PBE+D3(BJ) predicts that a sheet of O1-NiO2 (space group P-3m1) (1 layer) has a CBM depth below vacuum of 6.9 eV.
DFT-LDA gives an Al2NiPt(100) slab (space group #139) (10.4 Å slab) a density of states N(E) averaged over approximately EF ± 0.2 eV of 0.393 states/eV per atom.
MACE-MPA-0 (machine-learned potential) gives a neutral C vacancy (site 1 of 3) in SnSi4C5 (space group I-4m2) (50-atom cell, from the pure elements) a formation energy E_f of 3.3 eV.
HSE06@PBE predicts that a neutral Se vacancy (site 2 of 3) in BiSb3Se3Te3 (space group Cm) (30-atom cell) (remark: doubtful: the step to a band edge, which was taken from another method's bands, may not hold here) has a calculated E_gap (HOMO-LUMO) of 0.063 eV.
r2SCAN+D3(BJ) predicts that a free-standing 2D crystal of GeSSe (space group #156) (1L) (remark: doubtful) has a CBM depth below vacuum of 5.9 eV.
GGA-PBE predicts that a neutral tungsten-on-silicon antisite defect (next to 2 Nb, 5 Si and 3 W) in NbSi4W (space group #12) (cell size N_atoms = 36) has an average outward movement of the atoms coordinating the defect site of 0.031 Å and a maximum host-atom displacement of 0.115 Å.
DFT-LDA predicts that the (010) surface of InI (space group Cmcm) (18.7 Å film) (remark: doubtful: it includes the strain energy of another functional's geometry) has a specific surface energy of 0.2 J/m^2.
HSE06@PBE gives a CuPt-ordered GaP0.5As0.5(11-20) slab (space group #160) (3.9 Å slab) a calculated energy band gap of 2.4 eV. In the lab, bulk GaP0.5As0.5 (alloy, F-43m) shows a band gap of 2.0 eV (300 K).
HSE predicts that a free-standing 2D crystal of Bi2MnTe4 has a calculated widest band gap in the vicinity of the Fermi level of 1.368 eV, a calculated E_gap (HOMO-LUMO) of 1.368 eV and a maximum spin magnetic moment on a single atom of 4.493 Bohr magnetons.
PBE0@PBE predicts that germania (space group #155) has a calculated energy band gap of 5.6 eV. In the lab, GeO2 (rutile, P42/mnm) shows a band gap of 4.68 eV (10 K, optical absorption).
GGA-PBEsol predicts that a carbon-for-nitrogen substitution (site 3 of 6) in Ga4InN6Y (space group #156) (1/18 substitution) has an energy of substitution of 3.3 eV.
DFT-LDA predicts that a CGe2Si(11-20) slab (space group #160) (3.5 Å slab) has a CBM depth below vacuum of 4.3 eV.
HSE06@PBE predicts that a C4CaMg(010) slab (space group #8) (3.7 Å slab) has a calculated minimum vertical band gap of 4.773 eV.
GGA-PBEsol predicts that a neutral copper-site vacancy in Al7Cu (space group #47) (cell size N_atoms = 32) (remark: doubtful) has a density of states N(E) averaged over approximately EF ± 0.4 eV of 0.385 states/eV per atom.
rSCAN gives an In3P2Sb(010) slab (space group #44) (12.9 Å slab) (remark: doubtful: it includes the strain energy of another functional's geometry) a specific surface energy of 0.7 J/m^2.
r²SCAN gives a MgTe3(100) slab (space group #113) (15.5 Å slab) (remark: doubtful: the cells may differ in a second way, such as a distortion that only some of them made, so their differences needn't come from the stated change) a specific surface energy of 0.0 J/m^2.
GGA-PBEsol gives a neutral gallium-on-aluminum antisite defect in ordered Al0.75Ga0.25N (space group #221) (cell size N_atoms = 32) an average outward movement of the atoms coordinating the defect site of 0.034 Å and a maximum host-atom displacement of 0.036 Å.
GGA-PBE predicts that a CsMn2P2(101) slab (space group #139) (7.4 Å slab) has a magnetization M of 1.0 μB per atom.
WC predicts that a FeTi(110) slab (space group #221) (12.4 Å slab) has a workfunction of 4.5 eV.
GGA-PBEsol gives a neutral antimony-on-selenium antisite defect in a sheet of Sb2SeTe2 (35-atom host supercell, chemical potentials taken from the elemental phases) a formation energy E_f of 1.1 eV.
MACE-MPA-0 (machine-learned potential) gives a B2 CuZn(110) slab (10.5 Å slab) a specific surface energy of 1.0 J/m^2.
r2SCAN+rVV10 gives a GaN4ScY2(11-20) slab (space group #160) (8.2 Å slab) a valence band maximum below the vacuum level of 3.3 eV.
AM05+U predicts that Al2O5Zr (space group #63) has a calculated energy band gap of 4.8 eV.
r²SCAN gives GePbSn4Te6 (space group #12) (remark: doubtful) a hole eff. mass (directional harmonic avg.) of 0.042 m_0.